Calculated properties

At the PBEsol level, Ru2LaSrSi2 (P4mm, tetragonal) shows a formation energy of -0.7 eV per atom.
At the r2SCAN level, an ultrathin sheet of GeSeTe shows a lowest optical phonon at the zone centre (negative if imaginary) of 62.85 cm⁻¹.
At the PBEsol level, Tl2NbO3F (I4mm) shows a formation energy of -2.1 eV per atom.
At the HSE06 level, Al2In3P3As2 (R3m, rhombohedral) ((0001) biaxial strain, ε = -1.2%) shows a volume of 24 Å³ per atom.
At the LDA level, In2S3 (P21/m) shows a theoretical smallest direct gap of 1.179 eV. As measured, In2S3 (β, I41/amd) has a smallest direct gap of 2.0 eV (300 K, optical).
According to HSE06, lithium niobate-type TiMgO3 (uniaxially strained by +0.75% along [1-100]) has a mean transverse strain of -0.211 %.
According to PBEsol, PdTiGe (P-62m, hexagonal) (uniaxially strained by +2.4% along [0001]) has a volume of 15 Å³ per atom. As measured, unstrained PdTiGe (P-62m) has a volume of 15.52 Å³/atom (293 K, diffraction).
According to PBE0-1/3, HgCd3Te4 (Pmm2, orthorhombic) (remark: doubtful: it includes the strain energy of another functional's geometry) has an energy relative to the I-42m order of -0.307 meV/atom.
At the MACE-MPA-0 (machine-learned potential) level, WMoC2 (P-6m2, hexagonal) shows a formation energy of -0.1 eV per atom.
At the HSE06 level, AlMn (Pm-3m, cubic) ((001) biaxial strain, ε = +0.8%) (remark: doubtful) shows a volume of 15 Å³ per atom.
According to rVV10, Ca6SO2F6 (P-31m, trigonal) has a shear modulus (Hill average) of 41.43 GPa, a Young's modulus (Hill average) of 106.5 GPa, an elastic constant C11 of 133.9 GPa, an elastic constant C12 of 60.60 GPa and an elastic constant C13 of 57.67 GPa.
According to HSE06, Pt3Pd3V2 (Pmmm, orthorhombic) has a theoretical band gap of 0.0 eV.
According to r2SCAN, WCoNi2Ge2 (P4mm) (on the lattice of WPdNi2Ge2) has a density of states within about 0.2 eV of the Fermi level of 0.469 states/eV per atom, a spin polarisation near the Fermi level of -45.22 % and a largest spin moment on one atom of 1.910 μB.
According to r2SCAN, Mg4Sn3 (Immm) (at 0.5 GPa) (remark: doubtful: the k-mesh, or the interpolation on it, may be too coarse) has a lattice constant a of 3.261 Å, a lattice constant b of 4.320 Å, a lattice constant c of 22.91 Å, a shortest distance from Mg to its first shell of neighbours of 3.070 Å and a longest distance from Mg to its first shell of neighbours of 3.328 Å.
At the PBEsol level, SnZrSi2O8 (I-4, tetragonal) ((001) biaxial strain, ε = -1.5%) shows an onset of strong absorption (10 per μm) of 3.996 eV, a reflectance at 589 nm of 13.97 %, a refractive index at 589 nm of 2.194, an extinction coefficient at 589 nm of 0.000, a refractive index at 193 nm of 2.412 and an extinction coefficient at 193 nm of 0.543.
According to PBEsol, MoSnCu6S8 (F-43m, cubic) (strained +5.4% in shear between [110] and [001]) has a theoretical band gap of 0.4 eV.